{"formula": "LaGa2", "sg": "P6/mmm, hexagonal", "xc": "DFT-r2SCAN", "unit-cell edge length a [Å]": 4.294, "c-axis length [Å]": 4.493, "ρ [g/cc]": 6.441, "nearest-neighbor distance averaged over all atoms [Å]": 2.768, "shortest Ga–neighbor distance in the first coordination shell [Å]": 2.479, "longest Ga–neighbour distance in the first coordination sphere [Å]": 2.479, "measured": "a = 4.309, c = 4.425 Å (293 K, diffraction)"}
{"formula": "InGa2AlP2N2", "sg": "P2, monoclinic", "case": "-1% uniaxial strain parallel to [010]", "xc": "DFT-r2SCAN", "unit-cell edge length a [Å]": 5.110, "b-axis lattice constant [Å]": 4.993, "c-axis length [Å]": 5.122, "ρ [g/cc]": 4.718, "nearest-neighbor distance averaged over all atoms [Å]": 2.102, "shortest P–neighbor distance in the first coordination shell [Å]": 2.292}